Computed values

GW (G₀W₀@PBE) run on zinc-blende AlAs in F-43m, +4.5% shear strain between [001] and [110] finished: calculated smallest direct gap = 2.234 eV; vs observed: unstrained AlAs (zincblende, F-43m): smallest direct gap 2.95 eV (300 K)
DFT (PBEsol) run on AlGaO3 in No. 155, -2% biaxial strain in the (0001) plane finished: calculated smallest direct gap = 4.460 eV; vs observed: AlGaO3 (alloy, R-3c): band gap 6.45 eV (film, XPS energy-loss onset)
PBE0@PBE run on GeSiO4 in I-4, -2.4% biaxial strain in the (110) plane finished: calculated smallest direct gap = 7.738 eV
PBEsol+D3(BJ) run on Cd8S7Se in No. 156, +3% uniaxial strain along [1-100] finished: calculated smallest direct gap = 0.781 eV
PBE0 run on ZnCdSe2 in No. 156 finished: calculated smallest direct gap = 2.445 eV; vs observed: ZnCdSe2 (alloy, F-43m): band gap 2.1 eV (experimental value quoted from Adachi's 2009 compilation)
GW (G₀W₀@PBE) run on galena (PbS) in Fm-3m, +1.2% shear strain between [001] and [110] finished: calculated smallest direct gap = 0.776 eV; vs observed: unstrained PbS (rocksalt, Fm-3m): smallest direct gap 0.41 eV (300 K, direct)
optB88-vdW run on Mo2S3Se in No. 31, -3% biaxial strain in the (010) plane finished: calculated smallest direct gap = 1.013 eV
B3LYP run on Cs2PdI6 in Fm-3m finished: calculated smallest direct gap = 0.980 eV
GW (G₀W₀@PBE) run on ZrHfS4 in No. 156 finished: calculated smallest direct gap = 2.611 eV
HSE06@PBE run on Te3Cl2 in No. 14 finished: calculated smallest direct gap = 1.889 eV; vs observed: band gap 1.35 eV (single crystal, electrical conductivity vs temperature)
GW (G₀W₀@PBE) run on CuSbS2O8 in Pm finished: calculated smallest direct gap = 1.571 eV
HSE06@PBE run on BaHfN2 in R3m, -1.2% biaxial strain in the (0001) plane finished: calculated smallest direct gap = 3.313 eV; vs observed: unstrained BaHfN2 (P4/nmm): smallest direct gap 2.18 eV (298 K, diffuse reflectance)
GW (G₀W₀@PBE) run on rock-salt SrTe, +3% biaxial strain in the (001) plane finished: calculated smallest direct gap = 3.733 eV; vs observed: unstrained SrTe (Fm-3m): smallest direct gap 3.6 eV (optical spectroscopy)
HSE06+D3(BJ) run on Ga3Al3As5Sb in P3m1 finished: calculated smallest direct gap = 0.498 eV
hybrid DFT (HSE06) run on TiZrPb2O6 in No. 99, -2% biaxial strain in the (001) plane finished: calculated smallest direct gap = 3.832 eV
r2SCANh run on TiHf2Pb3O9 in No. 123, at 8 GPa finished: calculated smallest direct gap = 2.783 eV
DFT (PBEsol) run on K4PCl in No. 187 finished: calculated smallest direct gap = 0.536 eV
HSE06@PBE run on AlGaN2 in No. 156, -1.5% biaxial strain in the (0001) plane finished: calculated smallest direct gap = 4.304 eV
GW (G₀W₀@PBE) run on MoSTe in R3m finished: calculated smallest direct gap = 1.846 eV
HSE06@PBE run on SiC in No. 194 finished: calculated smallest direct gap = 2.304 eV; vs observed: SiC (cubic, F-43m): smallest direct gap 6.0 eV (300 K)
HSE06@PBE run on NbTaCs2O6 in No. 123 finished: calculated smallest direct gap = 3.115 eV
GW (G₀W₀@PBEsol) run on 2H-SiGe, +1% uniaxial strain along [1-100] finished: calculated smallest direct gap = 0.806 eV
GW (G₀W₀@PBE) run on GaAs, -3% uniaxial strain along [111] finished: calculated smallest direct gap = 0.356 eV; vs observed: unstrained GaAs (zincblende, F-43m): band gap 1.43 eV
DFT (PBEsol) run on SnSiO4 in No. 65 finished: calculated smallest direct gap = 2.071 eV